| Crystal | Space group | Case | Method | Volume [Å³ per atom] | lab value |
|---|---|---|---|---|---|
| monoclinic ordered Ge₁.₅Si₁.₅N₄ | C2, no. 5 | - | PET-MAD-S 1.6 (machine-learned potential) | 10.3 | - |
| tetragonal Sr₂TiHfO₆ | I4/m, no. 87 | - | SevenNet-l3i5 (machine-learned potential) | 13.1 | - |
| hexagonal K₃Cl₂I | P6̄m2, no. 187 | external pressure of 2 GPa | SevenNet-l3i5+D3(BJ) (machine-learned potential) | 31.5 | - |
| CuPt-ordered Ga₀.₅Al₀.₅As | R3m, no. 160 | - | GFN1-xTB (tight binding) | 22.8 | - |
| trigonal Co₂NiSi₆ | P3̄m1, no. 164 | (0001)-plane biaxial strain: -1.5% | PET-OMAD-S (machine-learned potential) | 12.4 | - |
| trigonal Te | P3121 | - | PBEsol+D3 | 31.7 | volume 33.94 Å³/atom (diffraction) |
| hexagonal Rh₆PtNi | P6̄m2, no. 187 | - | GGA-PBEsol | 13.5 | - |
| tetragonal Hf₂VRh | P4/mmm, no. 123 | - | GGA-PBEsol | 16.8 | - |